DFT results

1. Ge1 Hf1 O4(100) slab [Cmmm, orthorhombic], 9.7 Å thick: DFT-PBE E_vac − E_VBM 7.8 eV
2. Al3 Ga1 N4(100) slab [Pmn21, orthorhombic], 7.8 Å thick: DFT-PBE E_vac − E_VBM 5.7 eV
3. Ge1 O3 Pt1(010) slab [Cc, monoclinic], 17.6 Å thick: DFT-r2SCAN E_vac − E_VBM 5.9 eV
4. Al2 N1 P1(100) slab [P-4m2, tetragonal], 16.0 Å thick: DFT-PBE E_vac − E_VBM 4.9 eV
5. Hg1 Se1 Te1 Zn1(11-20) slab [R3m, rhombohedral], 8.6 Å thick: PBEsol+D3 E_vac − E_VBM 5.3 eV
6. Cs2SiF6 [Fm-3m], (110) surface, 9.4 Å film: DFT-PBEsol E_vac − E_VBM 7.8 eV
7. As1 In3 N1 P1(11-20) slab [P3m1, trigonal], 4.0 Å thick: DFT-PBE E_vac − E_VBM 5.4 eV
8. Bi2 Te3 [R-3m, rhombohedral], isolated sheet, 2L: r²SCAN+rVV10 E_vac − E_VBM 5.3 eV [experiment: Bi2 Te3 (R-3m): ionisation energy = 5.3 eV (photoemission threshold)]
9. As3 Ga2 In1(010) slab [Imm2, orthorhombic], 12.5 Å thick: DFT-PBE E_vac − E_VBM 4.9 eV
10. N3 Sc2 Y1(010) slab [C2/m, monoclinic], 14.8 Å thick: DFT-r2SCAN E_vac − E_VBM 2.9 eV
11. PbSnS2 [Pmc21], (110) surface, 14.8 Å film: DFT-PBE E_vac − E_VBM 4.8 eV
12. Al1 In1 N2(110) slab [I-42d, tetragonal], 5.0 Å thick: PW91 E_vac − E_VBM 5.1 eV
13. zircon-type LuVO4(110) slab, 7.4 Å thick: DFT-PBEsol E_vac − E_VBM 7.6 eV
14. 2H-WTe2, isolated sheet, 1 monolayer: DFT-PBEsol E_vac − E_VBM 4.7 eV
15. Bi1 I3 [P-31m, trigonal], isolated sheet, 2L: DFT (LDA) E_vac − E_VBM 6.5 eV [experiment: Bi1 I3 (R-3): ionisation energy = 6.3 eV (film, ultraviolet photoelectron spectroscopy)]
16. clinopyroxene MgGeO3 [C2/c], (001) surface, 10.3 Å film: HSE06@PBE E_vac − E_VBM 8.0 eV